1. triclinic C$_{7}$H$_{10}$O$_{5}$ (space group P1, triclinic): rVV10 cell volume per atom 8.3 Å³/atom [observed: volume = 8.71 Å³/atom (100 K, diffraction)]
2. trigonal SnHg$_{2}$STe$_{2}$ (space group P3m1, trigonal): SG4 cell volume per atom 31.3 Å³/atom
3. monoclinic ZrTa$_{6}$C$_{7}$ (space group C2/m, monoclinic), +1% biaxial strain in the (001) plane: PET-MAD-S 1.6 (machine-learned potential) cell volume per atom 11.5 Å³/atom
4. BeCdSi2As4 (space group I-4): MACE-MPA-0 (machine-learned potential) cell volume per atom 22.2 Å³/atom
5. monoclinic Ge$_{6}$Se$_{5}$Te (space group C2/m, monoclinic), -2% biaxial strain in the (010) plane: r2SCAN cell volume per atom 22.7 Å³/atom
6. tetragonal Co$_{2}$NiPd (space group P4/nmm, tetragonal): PET-OMat-S (machine-learned potential) cell volume per atom 12.0 Å³/atom
7. Ti3Ta3Si4 (space group Amm2): PBEsol cell volume per atom 15.1 Å³/atom
8. cubic Sc$_{3}$GeN (space group Pm$\bar{3}$m, cubic), at 12 GPa: LDA cell volume per atom 14.4 Å³/atom
9. trigonal ordered Hf$_{0.5}$Ti$_{1.5}$Sn (space group P$\bar{3}$m1, trigonal), P-3m1 order with 43% unlike pairs: PET-MAD-S 1.6 (machine-learned potential) cell volume per atom 19.0 Å³/atom
10. orthorhombic LaOsAl$_{4}$ (space group Pmma, orthorhombic), -1.2% biaxial strain in the (010) plane: PBEsol cell volume per atom 18.8 Å³/atom
11. Mn2CoGe (space group F-43m), at 8 GPa: PBEsol cell volume per atom 11.0 Å³/atom
12. PdAu4Ag (space group F-43m): LDA cell volume per atom 17.7 Å³/atom
13. monoclinic CCl$_{3}$F$_{3}$Si (space group C2/m, monoclinic), at 6 GPa: HSE06+D3 cell volume per atom 16.2 Å³/atom [observed: CCl3F3Si (C2/m) at ambient pressure: volume = 21.24 Å³/atom (diffraction)]
14. TlGaSTe (space group P3m1): vdW-DF3-opt1 cell volume per atom 28.5 Å³/atom
15. KAlO2 (space group Pbca), +1.6% biaxial strain in the (001) plane: PBEsol cell volume per atom 14.5 Å³/atom [observed: unstrained KAlO2 (Pbca): volume = 14.35 Å³/atom (diffraction)]
16. YB12 (space group Fm-3m): r2SCAN+D3(BJ) cell volume per atom 8.0 Å³/atom [observed: volume = 8.11 Å³/atom (diffraction)]